Simulation summary

According to r2SCAN+rVV10, SnIn₂Te in I4̄2d has a shear modulus of 17 GPa and a Young's modulus E of 44 GPa.

At the r2SCAN meta-GGA level, BP in Fm-3m shows a calculated density of 3.44 g cm⁻³, a ΔE vs. competing phases of 1208 meV/atom, a cohesive energy of 4.06 eV atom⁻¹ and a DOS(E_F) of 0.35 per eV per atom. As measured, BP (F-43m) has a density of 2.89 g/cm³ and a cohesive energy of 229 kcal/mol (four-coordinate structure).

At the AMSET (on r2SCAN's bands) level, hexagonal InGaO3 in P63/mmc shows an electron mobility (μ_e) of the cell's absorber of 344.6 cm² V⁻¹ s⁻¹ and a μ_h in the photovoltaic cell of 8.2 cm² V⁻¹ s⁻¹.

According to r2SCAN meta-GGA, a (213) slab of ZrCu₄Se₄ in I4̄2m (remark: may be polar) has a surface energy of 0.6 J/m².

According to r2SCAN meta-GGA, a (001) slab of CoFeSi in Pnma has a surface energy of 1.9 J/m².

According to r2SCAN meta-GGA, Y2Cl3 in C2/m has a total magnetic moment per atom of 0.0 μB per atom.

According to r2SCAN meta-GGA, the (101) surface of TiRhAs in Pnma has a WF of 3.9 eV.

According to r2SCAN+U, Mn₅TiP₆O₂₄ in P2₁ has a maximum on-site magnetic moment of 3.90 μ_B, a spontaneous magnetization of 0.00 T and an energy by which FM order is favored over the best competing order of -3 meV per magnetic atom.

According to r2SCAN+U, nickel oxyhydroxide in Cm has an average volume per atom of 8 Å^3/atom.

At the r2SCAN meta-GGA level, FeMnB in C2/m shows a maximum on-site magnetic moment of 2.55 μ_B, a spontaneous magnetization of 0.00 T, an abs(P(E_F)) of 0.00 % and an energy by which FM order is favored over the best competing order of -5 meV per magnetic atom.

At the the RPA on the bulk modulus (on r2SCAN's orbitals) level, Rh₂Sc₇Se₂ in Imm2 shows a RPA bulk modulus of 91.2 GPa.

At the PBEsol+DMFT at 600 K level, Ti₃CO₂ in Fddd shows a spectral weight on magnetic ions normalised to the total at the poorer edge of the DMFT energy gap, assigned 0 if there is no gap or a broad band sets it of 0.00 %.

According to r2SCAN+rVV10, half-Heusler PdScSb in F4̄3m has a total magnetic moment per atom of 0.0 μB per atom.

According to r2SCAN meta-GGA, SiAs4Te7 in P-3m1 has a calculated density of 5.93 g cm⁻³, a ΔE vs. competing phases of 89 meV/atom and a cohesive energy of 2.60 eV atom⁻¹.

At the r2SCAN+U level, V₃NbO₈ in Cm shows a shear modulus of 56 GPa and a Young's modulus E of 151 GPa.

At the HSE06 hybrid DFT level, CaNaP in P6̄2m shows a calculated direct gap E_g^dir of 2.05 eV.

At the r2SCAN+rVV10 level, cubic ruthenium tetroxide shows an average volume per atom of 14 Å^3/atom.

At the AFQMC on cohesion (with the RPA's size correction) level, CdAs2O6 in P-31m shows a cohesive energy from auxiliary-field quantum Monte Carlo of 4.112 eV atom⁻¹ and a correlation fraction of the cohesive energy (E_coh^corr/E_coh) of 56 %.

According to r2SCAN meta-GGA, yttrium(III) telluride in Fddd has a calculated density of 5.26 g cm⁻³, a ΔE vs. competing phases of -97 meV/atom and a cohesive energy of 4.71 eV atom⁻¹.

At the r2SCAN meta-GGA level, a (211) slab of potassium gallium hydride in Pnma shows a surface energy of 0.2 J/m².

At the r2SCANh level, chromium vanadate-III shows an energy gap at the r²SCANh level of 3.26 eV and a difference between the direct and fundamental band gaps (r2SCANh) of 0.24 eV. In the lab, it shows an optical gap of 2.62 eV (from a Tauc plot for direct transitions, at room temperature, by optical absorption, on a pressed polycrystalline pellet).

At the r2SCAN meta-GGA level, Al₄CoY₂Ge₂ in I4/mmm shows a calculated VBM–CBM gap of 0.0 eV.

At the r2SCAN meta-GGA level, GaSr₂LiAs₂F₂ in P4̄m2 shows a calculated VBM–CBM gap of 1.3 eV.

At the HSE06 hybrid DFT level, Cd₂PbCl₆ in P3̄1m shows a calculated VBM–CBM gap of 4.5 eV.